Computed values

In the lab, unstrained YNbO4 (β-fergusonite, C2/c) shows a density of 5.57 g/cm³ (calculated from cell).
Task: estimate the GGA-PBE result for yttrium orthoniobate (space group P2/c, #13) (-1.5% biaxial strain in the (010) plane).
Answer: lattice constant a 5.058 Å, lattice parameter b 5.574 Å, c lattice constant 5.262 Å, density 5.532 g/cm3, average nearest-neighbor distance ⟨d_NN⟩ 1.968 Å and smallest first-neighbour distance of oxygen 1.863 Å

Task: estimate the PET-OMat-S (machine-learned potential) result for CoFe₈Mn₃ (space group R32, #155) (-2.25% uniaxial strain along [1-100]).
Answer: energy relative to the unstrained structure 6.078 meV atom⁻¹ and longitudinal stress in uniaxial tension (+) or compression (−) -8.820 GPa

Experimentally, CrSb2 (Pnnm) has a volume of 22.59 Å³/atom (diffraction).
Task: estimate the GGA-PBE result for CuAl2-type chromium diantimonide (space group I4/mcm, #140) (spins ferromagnetic).
Answer: volume per atom 20.6 Å^3/atom

Task: estimate the r2SCAN+rVV10 result for theophrastite (H₂NiO₂).
Answer: VRH shear modulus G 45.99 GPa, Hill-averaged Young's modulus 114.4 GPa, single-crystal elastic constant C11 190.5 GPa, single-crystal elastic constant C12 78.48 GPa, single-crystal elastic constant C13 32.71 GPa and single-crystal elastic constant C33 80.98 GPa